Relaxed structures from a DFT study of Pt on Li's site in LiTaO3 (R3c)

They can include metastable forms and reference structures, such as a clean host or a free molecule. Learned potentials proposed many of the starting structures, and made any amorphous part.

A periodic cell (Li15O48PtTa16, charge +6, net moment 3 μB), relaxed in DD-RSH-CAM with forces of up to 0.21 eV/Å left:
80
Lattice="5.1374 -8.8982 0 -5.1374 -8.8982 0 -5.1374 -2.9661 -9.201" pbc="T T T"
Pt -0.028 -11.859 -8.796
Ta -5.168 -14.825 -8.47
Ta -7.552 -10.251 -8.485
Ta -2.797 -10.279 -8.485
Ta -5.153 -6.15 -8.488
O -4.278 -19.546 -7.565
O -1.52 -11.697 -7.563
O -4.561 -4.332 -7.564
O -4.11 -16.099 -7.532
O -6.801 -15.1 -7.534
O -1.629 -15.024 -7.518
O -4.59 -13.265 -7.54
O -6.762 -11.658 -7.514
O -4.276 -10.569 -7.469
O -1.965 -8.888 -7.523
O -7.062 -8.821 -7.472
O -4.156 -7.285 -7.473
Li -5.179 -17.734 -7.003
Li -7.676 -13.359 -7.004
Li -2.642 -13.386 -6.997
Li -5.166 -8.896 -6.691
Ta -2.622 -16.315 -6.163
Ta -5.147 -11.879 -6.163
Ta -2.593 -7.387 -6.165
Ta -0.03 -11.862 -5.95
O -3.649 -17.6 -5.22
O -3.234 -14.786 -5.196
O -6.163 -13.167 -5.19
O -3.523 -12.121 -5.214
O -5.75 -10.338 -5.211
O -0.72 -10.346 -5.151
O -3.617 -8.674 -5.206
O -6.13 -7.656 -5.204
O -0.967 -7.617 -5.19
O -3.186 -5.854 -5.216
O -0.99 -13.216 -5.146
O -3.511 -3.116 -5.145
Li -2.702 -10.37 -4.754
Li -7.675 -10.29 -4.756
Li -5.168 -14.826 -4.732
Li -5.12 -6.024 -4.75
Ta -2.614 -13.456 -3.915
Ta -5.171 -8.894 -3.883
Ta -0.119 -8.827 -3.918
Ta -2.497 -4.4 -3.916
O -1.669 -18.016 -2.919
O -1.595 -14.678 -2.853
O -4.217 -13.578 -2.891
O 0.953 -13.494 -2.905
O -1.939 -11.889 -2.91
O -4.152 -10.193 -2.91
O 0.898 -10.189 -2.906
O -1.688 -9.095 -2.856
O -4.548 -7.358 -2.916
O 0.573 -7.371 -2.892
O -1.586 -5.723 -2.888
O -1.938 -2.902 -2.857
Li -2.641 -16.333 -2.522
Li -5.129 -11.887 -2.532
Li -2.598 -7.365 -2.539
Li -0.032 -11.86 -2.239
Ta 0.104 -14.684 -1.756
Ta -2.542 -10.563 -1.759
Ta 2.352 -10.335 -1.758
Ta -0.03 -5.93 -1.669
O -0.588 -13.332 -0.617
O -3.691 -11.599 -0.608
O 1.53 -11.6 -0.613
O -1.032 -10.635 -0.613
O 2.041 -8.81 -0.617
O -1.034 -7.241 -0.609
O -3.558 -6.259 -0.609
O 1.606 -6.141 -0.605
O -0.663 -4.397 -0.613
O -0.865 -16.284 -0.516
O -3.445 -8.918 -0.518
O -0.912 -1.473 -0.519
Li -2.47 -13.344 -0.004
Li 2.477 -13.231 -0.006
Li -0.094 -9.004 -0.007

A periodic cell (Li15O48PtTa16, charge +5, net moment 2 μB), relaxed in DD-RSH-CAM with forces of up to 0.13 eV/Å left:
80
Lattice="5.1374 -8.8982 0 -5.1374 -8.8982 0 -5.1374 -2.9661 -9.201" pbc="T T T"
Li -7.629 -16.273 -9.155
Li -2.658 -16.247 -9.171
Pt -0.027 -11.87 -8.809
Ta -5.138 -14.818 -8.451
Ta -7.551 -10.264 -8.46
Ta -2.774 -10.278 -8.456
Ta -5.179 -6.08 -8.508
O -4.258 -19.546 -7.558
O -1.515 -11.702 -7.561
O -4.541 -4.322 -7.554
O -4.092 -16.102 -7.503
O -6.756 -15.08 -7.497
O -1.614 -15.056 -7.472
O -4.549 -13.262 -7.513
O -6.741 -11.663 -7.494
O -1.947 -8.875 -7.51
O -7.052 -8.833 -7.456
O -4.123 -7.2 -7.475
O -4.259 -10.556 -7.445
Li -7.662 -13.369 -6.957
Li -2.607 -13.385 -6.981
Li -5.16 -17.721 -6.919
Li -5.134 -8.848 -6.69
Ta -2.588 -16.313 -6.137
Ta -5.132 -11.869 -6.138
Ta -2.565 -7.382 -6.145
Ta -0.003 -11.861 -5.95
O -3.622 -17.603 -5.199
O -3.214 -14.79 -5.165
O -6.133 -13.173 -5.177
O -3.499 -12.118 -5.193
O -5.734 -10.344 -5.176
O -3.603 -8.672 -5.21
O -6.103 -7.66 -5.182
O -0.954 -7.65 -5.164
O -3.156 -5.844 -5.194
O -0.972 -13.214 -5.142
O -0.68 -10.354 -5.12
O -3.49 -3.122 -5.132
Li -5.157 -14.861 -4.696
Li -2.668 -10.354 -4.678
Li -5.087 -6.019 -4.709
Li -2.529 -19.186 -4.602
Ta -2.596 -13.446 -3.889
Ta -5.132 -8.893 -3.854
Ta -2.464 -4.392 -3.888
Ta -0.046 -8.867 -3.85
O -1.61 -18 -2.88
O -4.189 -13.555 -2.855
O 0.979 -13.491 -2.889
O -1.876 -11.893 -2.907
O -4.077 -10.191 -2.917
O 1.022 -10.135 -2.856
O -4.509 -7.345 -2.908
O 0.595 -7.343 -2.881
O -1.558 -5.72 -2.87
O -1.571 -14.679 -2.834
O -1.634 -9.107 -2.818
O -1.915 -2.9 -2.849
Li -2.561 -7.378 -2.48
Li -2.62 -16.351 -2.439
Li -5.119 -11.807 -2.356
Li 0.074 -11.798 -2.225
Ta 0.123 -14.675 -1.733
Ta -2.504 -10.592 -1.724
Ta 2.523 -10.337 -1.602
Ta -0.006 -5.923 -1.636
O -0.569 -13.339 -0.588
O -3.6 -11.652 -0.599
O 1.559 -11.615 -0.591
O -0.98 -10.627 -0.596
O 2.022 -8.772 -0.6
O -1.024 -7.236 -0.592
O -3.537 -6.255 -0.595
O 1.627 -6.13 -0.58
O -0.657 -4.395 -0.597
O -0.851 -16.294 -0.518
O -3.435 -8.949 -0.519
O -0.9 -1.562 -0.522
Li -0.021 -8.993 -0.03

A periodic cell (Li15O48PtTa16, charge +4, net moment 1 μB), relaxed in DD-RSH-CAM:
80
Lattice="5.1374 -8.8982 0 -5.1374 -8.8982 0 -5.1374 -2.9661 -9.201" pbc="T T T"
Li -7.633 -16.28 -9.197
Li -2.648 -16.29 -9.158
Pt 0.004 -11.886 -8.847
Ta -5.139 -14.827 -8.468
Ta -7.572 -10.351 -8.521
Ta -2.75 -10.301 -8.473
Ta -5.172 -6.093 -8.524
O -4.258 -19.559 -7.581
O -1.509 -11.718 -7.589
O -4.518 -4.34 -7.589
O -4.107 -16.103 -7.509
O -6.761 -15.085 -7.516
O -1.616 -15.071 -7.503
O -4.541 -13.274 -7.527
O -6.702 -11.668 -7.492
O -4.239 -10.571 -7.467
O -7.116 -8.875 -7.497
O -1.936 -8.885 -7.533
O -4.127 -7.223 -7.489
Li -7.665 -13.365 -6.987
Li -5.144 -17.74 -6.929
Li -2.603 -13.403 -6.95
Li -5.17 -8.875 -6.73
Ta -2.591 -16.323 -6.156
Ta -2.562 -7.399 -6.159
Ta -5.126 -11.877 -6.148
Ta 0.003 -11.872 -5.988
O -3.619 -17.612 -5.212
O -3.172 -14.791 -5.18
O -6.122 -13.185 -5.185
O -0.966 -13.205 -5.15
O -3.492 -12.119 -5.211
O -0.662 -10.362 -5.151
O -5.73 -10.349 -5.196
O -3.588 -8.688 -5.217
O -6.092 -7.676 -5.224
O -0.944 -7.654 -5.191
O -3.157 -5.858 -5.214
O -3.482 -3.141 -5.171
Li -5.111 -14.864 -4.702
Li -5.104 -6.024 -4.691
Li -2.528 -19.197 -4.614
Li -2.646 -10.377 -4.58
Ta -2.577 -13.39 -3.859
Ta -5.132 -8.894 -3.871
Ta -0.046 -8.876 -3.867
Ta -2.465 -4.416 -3.905
O -1.619 -18.005 -2.908
O -4.206 -13.577 -2.884
O 0.969 -13.473 -2.922
O -1.968 -11.838 -2.895
O -4.107 -10.182 -2.922
O 1.022 -10.149 -2.876
O -1.628 -9.117 -2.857
O 0.602 -7.353 -2.904
O -4.529 -7.321 -2.948
O -1.574 -5.742 -2.876
O -1.911 -2.914 -2.875
O -1.571 -14.658 -2.839
Li -2.61 -16.34 -2.466
Li -5.102 -11.817 -2.36
Li -2.612 -7.447 -2.37
Li -0.018 -11.774 -2.244
Ta 0.145 -14.665 -1.738
Ta -0.003 -5.938 -1.653
Ta -2.575 -10.462 -1.606
Ta 2.526 -10.358 -1.621
O -0.812 -16.301 -0.554
O -0.58 -13.329 -0.608
O -3.609 -11.699 -0.615
O 1.571 -11.628 -0.6
O -0.967 -10.629 -0.609
O -3.333 -8.904 -0.565
O 2.028 -8.792 -0.62
O -1.004 -7.26 -0.615
O -3.519 -6.185 -0.621
O 1.635 -6.155 -0.604
O -0.654 -4.416 -0.61
O -0.885 -1.581 -0.562
Li 0.005 -8.999 -0.019

A periodic cell (Li15O48PtTa16, charge +3), relaxed in DD-RSH-CAM with forces of up to 0.15 eV/Å left:
80
Lattice="5.1374 -8.8982 0 -5.1374 -8.8982 0 -5.1374 -2.9661 -9.201" pbc="T T T"
Li -7.644 -16.262 -9.188
Li -2.642 -16.29 -9.191
Li -5.114 -11.942 -9.194
Pt 0.004 -11.864 -8.864
Ta -5.138 -14.83 -8.475
Ta -7.569 -10.34 -8.528
Ta -2.672 -10.286 -8.526
Ta -5.167 -6.073 -8.53
O -4.255 -19.531 -7.599
O -1.503 -11.717 -7.597
O -4.508 -4.34 -7.599
O -4.104 -16.11 -7.519
O -6.762 -15.079 -7.522
O -1.617 -15.061 -7.516
O -4.54 -13.289 -7.526
O -6.694 -11.664 -7.511
O -4.175 -10.609 -7.5
O -7.099 -8.869 -7.503
O -1.955 -8.857 -7.521
O -4.131 -7.211 -7.5
Li -5.148 -17.748 -6.942
Li -7.657 -13.361 -6.945
Li -2.602 -13.385 -6.944
Li -5.135 -8.899 -6.763
Ta -2.583 -16.317 -6.159
Ta -5.124 -11.881 -6.158
Ta -2.561 -7.399 -6.159
Ta 0.002 -11.868 -6.008
O -3.613 -17.612 -5.224
O -3.179 -14.786 -5.199
O -6.145 -13.155 -5.192
O -0.971 -13.194 -5.171
O -3.487 -12.119 -5.221
O -0.658 -10.352 -5.178
O -5.723 -10.336 -5.229
O -3.589 -8.687 -5.225
O -6.09 -7.661 -5.223
O -0.943 -7.644 -5.192
O -3.166 -5.854 -5.227
O -3.496 -3.145 -5.172
Li -5.136 -14.83 -4.688
Li -2.641 -10.374 -4.598
Li -7.656 -10.321 -4.6
Li -5.103 -6.001 -4.599
Ta -2.576 -13.388 -3.867
Ta -5.138 -8.899 -3.878
Ta -0.029 -8.875 -3.868
Ta -2.534 -4.436 -3.866
O -1.636 -18.039 -2.943
O -1.57 -14.647 -2.868
O -4.207 -13.573 -2.9
O 0.962 -13.576 -2.9
O -1.963 -11.834 -2.904
O -4.106 -10.19 -2.938
O 1.005 -10.175 -2.898
O -1.625 -9.111 -2.871
O -4.529 -7.354 -2.944
O 0.625 -7.363 -2.902
O -1.552 -5.753 -2.898
O -1.937 -2.929 -2.875
Li -2.53 -16.352 -2.353
Li -5.122 -11.816 -2.36
Li -2.618 -7.428 -2.361
Li 0 -11.866 -2.254
Ta 0.002 -5.936 -1.661
Ta 0.06 -14.798 -1.617
Ta -2.565 -10.451 -1.619
Ta 2.512 -10.351 -1.618
O -0.911 -16.228 -0.59
O -0.586 -13.32 -0.613
O -3.609 -11.685 -0.628
O 1.564 -11.644 -0.608
O -0.968 -10.62 -0.609
O -3.322 -8.888 -0.591
O 1.967 -8.82 -0.634
O -0.993 -7.254 -0.622
O -3.483 -6.18 -0.629
O 1.641 -6.133 -0.618
O -0.642 -4.407 -0.624
O -0.899 -1.574 -0.588

A periodic cell (Li15O48PtTa16, charge +2, net moment 1 μB), relaxed in DD-RSH-CAM with forces of up to 0.21 eV/Å left:
80
Lattice="5.1374 -8.8982 0 -5.1374 -8.8982 0 -5.1374 -2.9661 -9.201" pbc="T T T"
Li -7.66 -16.308 -9.175
Li -2.626 -16.303 -9.185
Li -5.133 -11.921 -9.184
Pt -0.038 -11.873 -8.917
Ta -5.148 -14.829 -8.472
Ta -7.604 -10.352 -8.517
Ta -2.668 -10.348 -8.452
Ta -5.162 -6.05 -8.521
O -4.269 -19.518 -7.612
O -4.532 -4.351 -7.6
O -4.11 -16.105 -7.511
O -6.77 -15.071 -7.515
O -1.619 -15.051 -7.514
O -4.557 -13.283 -7.518
O -6.722 -11.664 -7.487
O -4.244 -10.582 -7.501
O -7.102 -8.853 -7.508
O -1.971 -8.849 -7.521
O -4.136 -7.213 -7.498
O -1.673 -11.663 -7.384
Li -5.148 -17.758 -6.936
Li -2.633 -13.386 -6.889
Li -7.688 -13.349 -6.902
Li -5.155 -8.894 -6.795
Ta -2.574 -16.314 -6.167
Ta -5.143 -11.873 -6.151
Ta -2.568 -7.41 -6.16
Ta -0.028 -11.87 -6.054
O -3.597 -17.609 -5.225
O -3.175 -14.775 -5.211
O -6.162 -13.157 -5.192
O -0.974 -13.195 -5.163
O -3.519 -12.112 -5.2
O -5.745 -10.337 -5.207
O -0.625 -10.338 -5.185
O -3.587 -8.694 -5.214
O -6.086 -7.655 -5.216
O -0.938 -7.636 -5.204
O -3.177 -5.868 -5.221
O -3.518 -3.17 -5.194
Li -5.137 -14.817 -4.653
Li -7.684 -10.352 -4.609
Li -2.605 -10.377 -4.608
Li -5.114 -5.988 -4.593
Ta -2.575 -13.376 -3.861
Ta -5.146 -8.902 -3.869
Ta -0.015 -8.867 -3.88
Ta -2.551 -4.452 -3.861
O -1.637 -18.03 -2.92
O -1.577 -14.647 -2.867
O -4.206 -13.564 -2.897
O 0.945 -13.579 -2.9
O -1.944 -11.832 -2.929
O -4.112 -10.186 -2.917
O 1.005 -10.174 -2.904
O -1.611 -9.127 -2.921
O -4.532 -7.361 -2.928
O 0.626 -7.353 -2.901
O -1.555 -5.747 -2.894
O -1.957 -2.926 -2.888
Li -5.134 -11.83 -2.355
Li -2.527 -16.334 -2.274
Li -0.012 -11.861 -2.271
Li -2.6 -7.458 -2.314
Ta 0.039 -14.803 -1.604
Ta -2.547 -10.433 -1.612
Ta 2.495 -10.367 -1.615
Ta 0.024 -5.937 -1.621
O -3.073 -8.837 -0.67
O -0.976 -16.201 -0.618
O -0.6 -13.328 -0.598
O -3.596 -11.666 -0.615
O 1.564 -11.664 -0.604
O -0.928 -10.646 -0.631
O 1.954 -8.839 -0.604
O -0.974 -7.214 -0.586
O -3.499 -6.17 -0.62
O 1.636 -6.147 -0.603
O -0.635 -4.389 -0.628
O -0.933 -1.619 -0.614

A periodic cell (Li15O48PtTa16, charge +1), relaxed in DD-RSH-CAM with forces of up to 0.24 eV/Å left:
80
Lattice="5.1374 -8.8982 0 -5.1374 -8.8982 0 -5.1374 -2.9661 -9.201" pbc="T T T"
Li -2.605 -16.323 -9.193
Li -5.139 -11.884 -9.178
Li -2.524 -7.452 -9.169
Pt -0.09 -11.848 -8.947
Ta -5.151 -14.83 -8.482
Ta -7.657 -10.376 -8.528
Ta -5.149 -6.023 -8.535
Ta -2.605 -10.439 -8.383
O -4.304 -19.491 -7.62
O -4.547 -4.332 -7.607
O -4.106 -16.103 -7.515
O -6.769 -15.071 -7.524
O -1.609 -15.038 -7.517
O -4.567 -13.288 -7.514
O -6.761 -11.663 -7.474
O -4.285 -10.588 -7.527
O -1.965 -8.856 -7.524
O -7.111 -8.849 -7.527
O -4.128 -7.201 -7.51
O -1.877 -11.603 -7.078
Li -5.141 -17.753 -6.921
Li -5.157 -8.902 -6.852
Li -2.57 -4.442 -6.876
Li -2.669 -13.409 -6.838
Ta -2.555 -16.318 -6.188
Ta -5.157 -11.855 -6.167
Ta -2.566 -7.423 -6.174
Ta -0.071 -11.879 -6.093
O -3.57 -17.601 -5.226
O -3.169 -14.775 -5.225
O -6.188 -13.154 -5.214
O -0.973 -13.213 -5.151
O -5.762 -10.33 -5.206
O -0.563 -10.321 -5.184
O -3.582 -8.706 -5.226
O -6.071 -7.651 -5.226
O -0.925 -7.628 -5.223
O -3.18 -5.889 -5.221
O -3.55 -3.195 -5.207
O -3.586 -12.128 -5.146
Li -2.569 -10.392 -4.66
Li -5.145 -14.799 -4.627
Li -7.709 -10.382 -4.624
Li -5.111 -5.982 -4.596
Ta -2.576 -13.379 -3.861
Ta -5.148 -8.905 -3.869
Ta 0.007 -8.859 -3.897
Ta -2.555 -4.459 -3.872
O -1.917 -11.834 -2.953
O -1.601 -9.14 -2.984
O -1.63 -18.022 -2.911
O -1.584 -14.661 -2.866
O -4.192 -13.558 -2.883
O 0.936 -13.589 -2.903
O -4.108 -10.182 -2.914
O 1.016 -10.163 -2.901
O -4.525 -7.365 -2.935
O 0.632 -7.346 -2.894
O -1.55 -5.736 -2.904
O -1.964 -2.921 -2.903
Li -5.128 -11.839 -2.359
Li -0.003 -11.865 -2.291
Li -2.566 -7.454 -2.328
Li 2.604 -7.424 -2.218
Ta 0.025 -14.813 -1.612
Ta -2.52 -10.419 -1.632
Ta 2.5 -10.377 -1.614
Ta 0.06 -5.942 -1.579
O -0.886 -10.676 -0.662
O -2.85 -8.805 -0.737
O -1.023 -16.185 -0.631
O -0.601 -13.342 -0.595
O 1.58 -11.685 -0.608
O -3.577 -11.634 -0.611
O 1.954 -8.864 -0.569
O -3.509 -6.173 -0.628
O 1.636 -6.156 -0.581
O -0.622 -4.358 -0.64
O -0.941 -1.625 -0.624
O -0.953 -7.152 -0.541

A periodic cell (Li15O48PtTa16, net moment 1 μB), relaxed in DD-RSH-CAM with forces of up to 0.19 eV/Å left:
80
Lattice="5.1374 -8.8982 0 -5.1374 -8.8982 0 -5.1374 -2.9661 -9.201" pbc="T T T"
Li -5.186 -11.833 -9.159
Li -2.525 -7.492 -9.192
Ta -5.163 -14.822 -8.472
Ta -2.564 -10.395 -8.482
Ta -5.111 -5.981 -8.504
Ta -7.701 -10.317 -8.443
O -4.115 -16.1 -7.507
O -6.773 -15.06 -7.493
O -1.586 -15.077 -7.497
O -4.532 -13.295 -7.516
O -6.704 -11.651 -7.507
O -1.587 -11.659 -7.469
O -4.201 -10.607 -7.516
O -7.045 -8.816 -7.494
O -1.972 -8.848 -7.517
O -4.145 -7.25 -7.485
O -4.485 -4.415 -7.516
O -4.139 -19.436 -7.411
Li -2.554 -13.351 -6.92
Li -5.128 -8.913 -6.881
Li -0.005 -8.874 -6.884
Li -2.546 -4.436 -6.844
Ta -2.564 -16.299 -6.178
Ta -5.137 -11.857 -6.189
Ta -0.001 -11.844 -6.204
Ta -2.588 -7.418 -6.181
O -3.577 -17.588 -5.207
O -3.175 -14.762 -5.23
O -6.161 -13.141 -5.215
O -1.01 -13.137 -5.219
O -3.523 -12.074 -5.207
O -5.76 -10.322 -5.228
O -0.608 -10.324 -5.233
O -3.591 -8.703 -5.202
O -6.088 -7.629 -5.176
O -0.948 -7.637 -5.216
O -3.188 -5.892 -5.213
O -3.526 -3.208 -5.207
Li -7.721 -10.387 -4.661
Li -0.003 -14.803 -4.587
Li -2.566 -10.367 -4.574
Li -0.001 -5.899 -4.571
Ta -2.566 -13.352 -3.907
Ta -5.163 -8.889 -3.886
Ta -0.041 -8.875 -3.906
Ta -2.579 -4.454 -3.881
O -4.2 -13.579 -2.955
O -4.139 -10.225 -2.954
O -1.637 -9.176 -2.961
O -1.64 -18.04 -2.903
O -1.549 -14.616 -2.926
O 0.93 -13.581 -2.916
O -1.957 -11.81 -2.917
O 0.966 -10.208 -2.936
O -4.525 -7.388 -2.888
O 0.599 -7.373 -2.911
O -1.562 -5.736 -2.909
O -1.982 -2.919 -2.919
Li -0.047 -3.041 -2.419
Li -0.031 -11.891 -2.3
Li -2.547 -7.444 -2.33
Li 2.568 -7.381 -2.27
Ta 0.001 -14.817 -1.568
Ta -2.588 -10.459 -1.582
Ta 2.438 -10.368 -1.628
Ta 0.018 -5.938 -1.577
O -2.894 -8.666 -0.743
O -1.079 -16.049 -0.635
O -0.62 -13.292 -0.61
O -3.497 -11.85 -0.614
O 1.484 -11.679 -0.644
O -0.98 -10.609 -0.583
O 1.923 -8.839 -0.626
O -3.532 -6.115 -0.561
O 1.633 -6.148 -0.618
O -0.607 -4.38 -0.641
Pt -4.771 -9.363 -0.497
O -0.949 -7.144 -0.536
O -1.149 -1.814 -0.527
Li 2.575 -13.292 -0.002

A periodic cell (Li15O48PtTa16, charge -1), relaxed in DD-RSH-CAM:
80
Lattice="5.1374 -8.8982 0 -5.1374 -8.8982 0 -5.1374 -2.9661 -9.201" pbc="T T T"
Li -2.516 -16.233 -9.17
Li -5.202 -11.842 -9.18
Li -2.545 -7.517 -9.183
Ta -5.175 -14.814 -8.49
Ta -2.543 -10.408 -8.472
Ta -5.045 -5.82 -8.525
Ta -7.727 -10.334 -8.448
O -4.113 -16.082 -7.529
O -1.567 -15.068 -7.516
O -6.762 -15.046 -7.484
O -4.54 -13.284 -7.54
O -6.715 -11.663 -7.514
O -1.568 -11.677 -7.461
O -4.188 -10.609 -7.516
O -1.951 -8.861 -7.517
O -7.062 -8.825 -7.513
O -4.106 -7.22 -7.514
O -4.142 -19.457 -7.385
O -4.457 -4.534 -7.237
Li -2.561 -13.36 -6.899
Li -5.133 -8.873 -6.9
Li 0.013 -8.865 -6.855
Li -2.522 -4.443 -6.792
Ta -2.539 -16.277 -6.209
Ta -5.139 -11.85 -6.195
Ta 0.017 -11.865 -6.172
Ta -2.622 -7.409 -6.212
O -5.772 -10.32 -5.255
O -3.588 -17.561 -5.23
O -3.17 -14.762 -5.24
O -6.165 -13.139 -5.214
O -1.024 -13.127 -5.169
O -3.528 -12.102 -5.229
O -0.619 -10.332 -5.21
O -3.608 -8.695 -5.231
O -6.078 -7.646 -5.199
O -0.959 -7.636 -5.223
O -3.164 -5.898 -5.179
O -3.515 -3.167 -5.143
Li -2.585 -19.234 -4.666
Li -0.004 -14.821 -4.61
Li -2.581 -10.371 -4.569
Li 0.008 -5.911 -4.558
Ta -2.57 -13.349 -3.89
Ta -5.146 -8.914 -3.878
Ta -0.058 -8.854 -3.923
Ta -2.578 -4.45 -3.864
O -4.085 -10.306 -3.115
O -1.66 -18.048 -2.956
O -4.214 -13.592 -2.957
O -1.644 -9.172 -2.957
O -1.56 -14.637 -2.921
O 0.929 -13.574 -2.904
O -1.964 -11.832 -2.905
O 0.965 -10.194 -2.936
O -4.523 -7.382 -2.917
O 0.586 -7.372 -2.909
O -1.57 -5.735 -2.884
O -1.958 -2.925 -2.897
Li -0.037 -3.059 -2.411
Li -0.063 -11.864 -2.293
Li -2.539 -7.442 -2.335
Li 2.544 -7.384 -2.279
Ta 2.434 -10.367 -1.654
Ta -0.004 -14.818 -1.574
Ta -2.656 -10.445 -1.591
Ta 0.008 -5.908 -1.538
O -2.923 -8.645 -0.762
O 1.479 -11.664 -0.66
O -1.071 -16.06 -0.635
O -0.629 -13.3 -0.614
O -3.475 -11.917 -0.633
O -1.019 -10.612 -0.59
Pt -4.777 -9.365 -0.583
O 1.938 -8.841 -0.631
O 1.637 -6.165 -0.606
O -3.545 -6.114 -0.558
O -0.592 -4.372 -0.626
O -0.954 -7.15 -0.525
O -1.137 -1.796 -0.539

A periodic cell (Li15O48PtTa16, charge +6, atomic moments summing to 2.7 μB), relaxed in r2SCAN with forces of up to 0.47 eV/Å left:
80
Lattice="5.1374 -8.8982 0 -5.1374 -8.8982 0 -5.1374 -2.9661 -9.201" pbc="T T T"
Li -7.627 -16.287 -9.179
Li -2.671 -16.225 -9.182
Li -5.202 -11.964 -9.18
Pt -0.028 -11.863 -8.868
Ta -5.168 -14.825 -8.467
Ta -7.549 -10.288 -8.51
Ta -2.768 -10.26 -8.507
Ta -5.186 -6.136 -8.513
O -4.284 -19.538 -7.58
O -1.526 -11.709 -7.576
O -4.548 -4.333 -7.582
O -4.129 -16.136 -7.53
O -6.823 -15.065 -7.531
O -1.665 -15.012 -7.519
O -4.547 -13.263 -7.538
O -6.755 -11.696 -7.514
O -4.27 -10.549 -7.481
O -1.935 -8.862 -7.525
O -7.048 -8.838 -7.487
O -4.175 -7.291 -7.488
Li -5.175 -17.746 -6.986
Li -7.689 -13.355 -6.986
Li -2.632 -13.378 -6.981
Li -5.166 -8.894 -6.702
Ta -2.621 -16.318 -6.166
Ta -5.148 -11.879 -6.164
Ta -2.593 -7.386 -6.166
Ta -0.03 -11.86 -5.941
O -3.642 -17.642 -5.23
O -3.255 -14.783 -5.197
O -6.156 -13.188 -5.19
O -0.982 -13.242 -5.154
O -3.493 -12.094 -5.219
O -5.774 -10.333 -5.22
O -0.748 -10.338 -5.161
O -3.611 -8.697 -5.213
O -6.113 -7.638 -5.213
O -0.953 -7.601 -5.189
O -3.225 -5.84 -5.224
O -3.491 -3.095 -5.155
Li -5.167 -14.825 -4.712
Li -2.695 -10.361 -4.723
Li -7.671 -10.299 -4.726
Li -5.128 -6.02 -4.718
Ta -2.622 -13.432 -3.907
Ta -5.172 -8.893 -3.88
Ta -0.093 -8.833 -3.909
Ta -2.516 -4.418 -3.907
O -1.691 -18.006 -2.934
O -1.62 -14.692 -2.852
O -4.248 -13.542 -2.897
O 0.929 -13.495 -2.894
O -1.925 -11.867 -2.902
O -4.15 -10.216 -2.924
O 0.91 -10.211 -2.898
O -1.687 -9.065 -2.855
O 0.621 -7.362 -2.901
O -4.53 -7.345 -2.931
O -1.601 -5.769 -2.895
O -1.913 -2.917 -2.856
Li -2.615 -16.341 -2.475
Li -5.133 -11.859 -2.484
Li -2.62 -7.381 -2.492
Li -0.031 -11.86 -2.221
Ta 0.057 -14.711 -1.727
Ta -2.542 -10.508 -1.734
Ta 2.399 -10.361 -1.733
Ta -0.03 -5.931 -1.678
O -0.881 -16.313 -0.56
O -0.634 -13.318 -0.615
O -3.66 -11.626 -0.597
O 1.54 -11.645 -0.611
O -0.999 -10.602 -0.61
O -3.463 -8.889 -0.567
O 1.999 -8.82 -0.609
O -1.008 -7.286 -0.626
O -3.548 -6.219 -0.599
O 1.63 -6.096 -0.62
O -0.715 -4.398 -0.63
O -0.881 -1.477 -0.565

A periodic cell (Li15O48PtTa16, charge +5, atomic moments summing to 1.8 μB), relaxed in r2SCAN with forces of up to 0.29 eV/Å left:
80
Lattice="5.1374 -8.8982 0 -5.1374 -8.8982 0 -5.1374 -2.9661 -9.201" pbc="T T T"
Li -7.638 -16.266 -9.136
Li -2.658 -16.255 -9.148
Pt 0.003 -11.852 -8.847
Ta -7.532 -10.294 -8.488
Ta -2.743 -10.272 -8.476
Ta -5.184 -6.097 -8.515
Ta -5.142 -14.818 -8.444
O -4.254 -19.525 -7.564
O -1.52 -11.719 -7.556
O -4.519 -4.321 -7.575
O -4.105 -16.133 -7.505
O -6.786 -15.05 -7.499
O -1.639 -15.029 -7.481
O -4.51 -13.261 -7.514
O -6.73 -11.697 -7.492
O -4.251 -10.539 -7.453
O -1.914 -8.86 -7.51
O -7.029 -8.838 -7.468
O -4.143 -7.246 -7.482
Li -2.599 -13.374 -6.96
Li -5.155 -17.728 -6.907
Li -7.669 -13.36 -6.939
Li -5.135 -8.862 -6.688
Ta -2.594 -16.317 -6.137
Ta -5.128 -11.873 -6.137
Ta -2.564 -7.385 -6.146
Ta -0.01 -11.854 -5.942
O -3.615 -17.645 -5.211
O -3.227 -14.785 -5.165
O -6.126 -13.196 -5.176
O -3.468 -12.091 -5.199
O -5.76 -10.339 -5.185
O -3.591 -8.701 -5.208
O -6.084 -7.641 -5.191
O -0.931 -7.619 -5.171
O -3.199 -5.84 -5.203
O -0.959 -13.242 -5.146
O -0.719 -10.342 -5.133
O -3.475 -3.104 -5.145
Li -5.148 -14.852 -4.676
Li -5.097 -6.018 -4.681
Li -2.53 -19.199 -4.59
Li -2.667 -10.353 -4.645
Ta -2.598 -13.421 -3.878
Ta -5.137 -8.894 -3.851
Ta -0.042 -8.86 -3.86
Ta -2.483 -4.409 -3.884
O -1.642 -17.993 -2.895
O -4.22 -13.519 -2.864
O 0.956 -13.487 -2.876
O -1.882 -11.867 -2.892
O -4.097 -10.214 -2.919
O 0.997 -10.184 -2.871
O -4.493 -7.339 -2.913
O 0.645 -7.342 -2.893
O -1.572 -5.763 -2.876
O -1.896 -2.905 -2.854
O -1.591 -14.691 -2.829
O -1.643 -9.072 -2.822
Li -2.596 -16.352 -2.406
Li -2.582 -7.386 -2.437
Li -5.123 -11.804 -2.337
Li 0.047 -11.814 -2.204
Ta 0.089 -14.699 -1.703
Ta -2.52 -10.529 -1.69
Ta 0.006 -5.923 -1.653
Ta 2.502 -10.348 -1.618
O -0.613 -13.327 -0.582
O -3.593 -11.671 -0.585
O 1.562 -11.655 -0.594
O -0.955 -10.596 -0.592
O 1.986 -8.787 -0.603
O -0.983 -7.28 -0.606
O -3.515 -6.209 -0.584
O 1.653 -6.093 -0.593
O -0.698 -4.397 -0.612
O -0.867 -1.544 -0.563
O -0.842 -16.319 -0.546
O -3.407 -8.901 -0.55
Li -0.004 -8.991 0
